Calculated properties

skutterudite rhodium triarsenide by vdW-DF2 → elastic constant C33 166 GPa, elastic constant C44 55.8 GPa, elastic constant C66 55.8 GPa
AlZrNi₂ (No. 225) by r2SCAN+D3 → net magnetic moment 0.00 μB per atom
CuHgSe₂O₆ (No. 14) by BLYP (remark: it relaxed far from the starting structure) → formation energy -0.62 eV per atom
marcasite-type OsP2 (Pnnm) by r2SCAN, corrected for spin-orbit coupling → calculated band gap 0.87 eV [measured: band gap 1.13 eV (powder, 298 K, diffuse reflectance)]
Mn5Si3-type Y₅Si₃ by DFT (r2SCAN) → volume 24.8 Å³ per atom
selenium tetrachloride (No. 15) by r2SCAN0 → lattice constant a 16.928 Å, lattice constant b 9.971 Å, lattice constant c 15.439 Å, cell angle β 116.88 degrees
TlAsSe₂ (No. 14) by BLYP (remark: it relaxed far from the starting structure) → formation energy -0.28 eV per atom
sillenite-type Bi₁₂GeO₂₀ by vdW-DF3-opt2 → bulk modulus 61 GPa [measured: bulk modulus 63.3 GPa]
diopside (CaMgSi2O6) (C2/c) by PBE0, Reuss's bound, as under hydrostatic pressure → bulk modulus 104 GPa [measured: bulk modulus 113 GPa (clinopyroxene, elasticity measurement)]
livingstonite (HgSb₄S₈) by DFT (r2SCAN) → volume 25.4 Å³ per atom [measured: volume 24.23 Å³/atom (diffraction)]
L12 Pd₃Y by revPBE+D3 → formation energy -0.87 eV per atom [measured: formation enthalpy -316 kJ/mol (give or take 0.067, by direct synthesis calorimetry)]
cubic RbBH4 (F-43m) by PBE+D3 → lattice constant a 6.885 Å
zirconium triselenide (No. 11) by DFT (PBEsol) → lattice constant a 5.345 Å, lattice constant b 3.720 Å, lattice constant c 9.497 Å, cell angle β 97.17 degrees [measured: a = 5.411, b = 3.749, c = 9.44 Å (on the paper's own axes)]
Au₂Ti (No. 139) by optB86b-vdW → spin moment of Ti 0.42 μB
tugarinovite (molybdenum dioxide) by BEEF-vdW → volume 11.3 Å³ per atom [measured: volume 10.96 Å³/atom (diffraction)]
hcp Tm (P63/mmc) by BLYP (remark: 4f moments left out) → net magnetic moment 0.00 μB per atom [measured: saturation moment per atom 7.14 μB]
Nb₂Cs₃AsSe₁₁ (No. 9) by revTPSS → volume 32.7 Å³ per atom [measured: volume 31.08 Å³/atom (diffraction)]
rutile ruthenium(IV) oxide by r2SCAN+D4 → lattice constant a 4.487 Å, lattice constant c 3.107 Å [measured: a = 4.51, c = 3.11 Å (tetragonal)]
barium hexaferrite (No. 194) by rVV10 → lattice constant a 5.727 Å, lattice constant c 22.592 Å [measured: a = 5.9, c = 23.2 Å (magnetoplumbite, M, 298 K)]
Zn₂MoO₇Se (No. 4) by DFT (r2SCAN) → calculated least direct gap 4.14 eV
Ruddlesden-Popper Zr₂Ba₃S₇ (No. 136) by PBE+D3 → formation energy -1.98 eV per atom
vanadium(III) chloride (No. 148) by r2SCAN+U+rVV10 → calculated band gap 1.45 eV [measured: VCl3 (R-3): band gap 2.08 eV (film, 1 layer, 4.3 K, scanning tunnelling spectroscopy)]
Ba9SrTi10O30 (P4) by hybrid DFT (HSE06) → formation energy -3.23 eV per atom
Ni₁₂LaB₆ (No. 36) by DFT (PBEsol) → lattice constant a 9.503 Å, lattice constant b 7.324 Å, lattice constant c 10.952 Å [measured: a = 9.598, b = 7.414, c = 11.075 Å (diffraction, on the paper's own axes)]
lanthanum tetraboride (No. 127) by PBE+D3 → volume 10.9 Å³ per atom [measured: volume 11.21 Å³/atom (diffraction)]
theta-copper dialuminide by DFT (r2SCAN) → formation energy -0.16 eV per atom [measured: formation enthalpy -9.75 kcal/mol, or -0.141 eV/atom (298 K)]
cadmium tin phosphide chalcopyrite by BEEF-vdW → volume 26.6 Å³ per atom
L12 AlZr₃ by r2SCAN0 → elastic constant C33 170 GPa, elastic constant C44 74.7 GPa, elastic constant C66 74.7 GPa
haydeeite (Cu₃MgO₆H₆Cl₂) by PBE0 → calculated least direct gap 4.75 eV
cubic silicon hexaboride by DFT (r2SCAN) → cohesive energy 5.47 eV per atom
A15 V3Ga (Pm-3n) by DFT (LDA) → volume 12.8 Å³ per atom
FeSO4 (Pnma) by MS2 → volume 11.9 Å³ per atom [measured: volume 11.81 Å³/atom (293 K, diffraction)]